Calculated properties

formula  space group  system  experimental value  functional  remark  result
Ta2Pb  I4/mmm, #139  -  -  PBEsol+SOC  -  theoretical band gap 0.00 eV
CsBrF2  R-3m, #166  -  -  r²SCAN  -  density 4.404 g/cm³; mean distance to the nearest neighbour 2.245 Å; lattice constant a 5.699 Å; lattice constant c 10.08 Å; mean distance from the F site to its first shell of neighbours 1.969 Å
H3BOF4  P-1, #2  at 6 gigapascals  H3BOF4 (P-1) at ambient pressure: volume 9.84 Å³/atom (diffraction)  PET-OMAD-S+D3(BJ) (machine-learned potential)  -  volume 7.5 Å³/atom
MgAu5Al  P4/mmm, #123  -  -  OFR2  -  density of states within about 0.2 eV of the Fermi level 0.288 states/eV per atom
BaMnNiSbAs  C2221, #20  -  -  GGA-PBEsol  -  energy of formation -0.53 eV/atom
Cd3SnSe4  Pm-3m, #221  -  -  LAK  -  density of states within about 0.4 eV of the Fermi level 0.138 states/eV per atom
Cu3ScAl2O6  C2/m, #12  -  -  HSE06+BSE  -  refractive index at 589 nm with excitons 2.483
K3TaSeTe3  R3m, #160  [1-100] axis strained uniaxially by +1.6%  -  HSE  -  lattice constant a 12.39 Å; lattice constant c 7.096 Å; density 4.079 g/cm³; mean distance to the nearest neighbour 2.809 Å; shortest distance from K to its first shell of neighbours 3.268 Å; longest distance from K to its first shell of neighbours 3.698 Å
Cu3ZnAl2  P4/mmm, #123  -  -  LDA  -  density of states within about 0.2 eV of the Fermi level 0.206 states/eV per atom
Sr2Ni2Ru2Si3Ge  C2, #5  -  -  GGA-PBEsol  -  volume 17.1 Å³/atom
MgPt6Cu  Fm-3m, #225  -  -  LDA  -  longitudinal speed of sound in a polycrystal 4.532 km/s; transverse speed of sound in a polycrystal 2.241 km/s; elastic Debye temperature 308.2 K
ordered Ba0.5Sr0.5O2  Cmmm, #65  +1% (100) biaxial strain  -  r²SCAN  -  lowest optical phonon at the zone centre (negative if imaginary) -93.15 cm⁻¹; mean electronic relative permittivity 3.215; long-wavelength refractive index (mean over directions) 1.793
SiGeS2Se2  P21, #4  -  -  r2SCAN+D3(BJ)  doubtful  hole mass (harmonic mean over directions) 2.123 m_e
theta-MnN  I4/mmm, #139  -  -  PBEsol+DMFT  -  largest lasting moment of a d shell in the paramagnet 3.710 μB; largest instantaneous moment of a d shell 3.886 μB
Y2Ag2TeSe3  Cm, #8  -  -  GGA-PBEsol  doubtful  static permittivity 19.0
Ta2Mo3W  Cmmm  -  -  PET-OMat-S (machine-learned potential)  -  transverse speed of sound in a polycrystal 2.501 km/s; elastic Debye temperature 328.1 K
ScNiAl  P-62m, #189  -  -  PET-OMat-S (machine-learned potential)  -  elastic constant C44 70.85 GPa; Poisson's ratio (Hill average) 0.316; longitudinal speed of sound in a polycrystal 6.021 km/s; transverse speed of sound in a polycrystal 3.125 km/s; elastic Debye temperature 414.2 K
AuSnAs  R3m, #160  -  -  GGA-PBEsol  -  energy of formation 0.10 eV/atom
CuAl7  P4/mmm  -  -  r2SCAN-L  -  volume 15.1 Å³/atom
In2Ga2SSe3  Cm, #8  -  -  PET-OMat-S+D3(BJ) (machine-learned potential)  -  bulk modulus 30 GPa
pyrite-type MgSe2  -  -  -  PET-OMAD-S (machine-learned potential)  -  longitudinal speed of sound in a polycrystal 4.372 km/s; transverse speed of sound in a polycrystal 2.447 km/s; elastic Debye temperature 289.2 K
Cu5Ag  F-43m, #216  -  -  HSE  -  energy of formation 0.11 eV/atom
Ga5PBi2Sb2  R3m, #160  -  -  HSE12s  -  density of states within about 0.2 eV of the Fermi level 0.034 states/eV per atom
pyrite-type PtSb2  Pa-3  -2.25% biaxial strain in the (001) plane  -  rev-vdW-DF2  -  density of states within about 0.4 eV of the Fermi level 0.192 states/eV per atom; energy relative to the unstrained cell 18.96 meV/atom; mean in-plane stress, positive in tension -6.066 GPa
ScInS2  R-3m, #166  -  -  LDA  -  elastic constant C33 122.3 GPa; elastic constant C44 33.63 GPa; Poisson's ratio (Hill average) 0.258; longitudinal speed of sound in a polycrystal 4.928 km/s; transverse speed of sound in a polycrystal 2.814 km/s; elastic Debye temperature 337.0 K
Al2PN  P4/mmm, #123  -  -  PET-OMAD-S (machine-learned potential)  -  volume 12.5 Å³/atom
ScInSb2S6  R3m, #160  +1.5% (0001) biaxial strain  -  rVV10  without LO-TO splitting  top optical phonon 297 cm-1
MoFe2ScN  P4/mmm, #123  -  -  TM  -  theoretical band gap 0.00 eV
PbGe5  P3m1, #156  -  -  PET-OMat-S (machine-learned potential)  -  shear modulus (Hill average) 27.32 GPa; Young's modulus (Hill average) 68.58 GPa; elastic constant C11 83.75 GPa; elastic constant C12 27.58 GPa; elastic constant C13 25.27 GPa; elastic constant C33 96.51 GPa
Sc2HfAu2  P-3m1  -  -  TM  -  energy of formation -0.31 eV/atom
hexagonal Sb2Te  P-3m1, #164  +0.75% (10-10) biaxial strain  -  r2SCAN+D3(BJ)  -  lowest optical phonon at the zone centre (negative if imaginary) 22.86 cm⁻¹
LaScCu2  Fm-3m, #225  -  -  TPSS  doubtful  mean Fermi velocity 2.856 10⁵ m/s